Calculated properties

wurtzite ZnTe (space group P63mc) by r2SCAN meta-GGA => computed band gap 1.83 eV [measured: ZnTe (P63mc): band gap = 2.3 eV (nanostructure, micro-photoluminescence of single nanowires at room temperature)]
monoclinic yttrium copper telluride (YCu2Te3) (space group C2/m) by r2SCAN+rVV10 => V/N 26.8 Å3/atom
orthorhombic Ba2Sn intermetallic (space group Pnma) by r2SCAN meta-GGA => crystal density 4.90 g/cm3, decomposition energy ΔE_d (compound minus competing phases) -64 meV/atom, cohesive energy 3.21 eV per atom
(211)-oriented B2 HoCd surface by r2SCAN meta-GGA => electron work function 3.43 eV
orthorhombic Sc4SbS2 (space group Cmcm) by r2SCAN meta-GGA => V/N 20.4 Å3/atom
cubic Sc4Ir7Ga6 intermetallic (space group Im-3m) by r2SCAN+rVV10 => V/N 15.8 Å3/atom
Ti8CN7 (space group Fm-3m) by r2SCAN meta-GGA => smallest unscreened plasma frequency for any polarisation direction 5.83 eV, maximum directional plasma frequency ω_p,max 5.83 eV, plasma frequency along the a axis 5.83 eV, unscreened plasma frequency along b 5.83 eV, c-axis plasma frequency 5.83 eV, RMS Fermi velocity v_F,rms 5.70 10⁵ m/s
hexagonal Sm5Si3C (space group P63/mcm) by r2SCAN meta-GGA => crystal density 6.53 g/cm3, decomposition energy ΔE_d (compound minus competing phases) 65 meV/atom, Fermi-level density of states 0.85 per eV per atom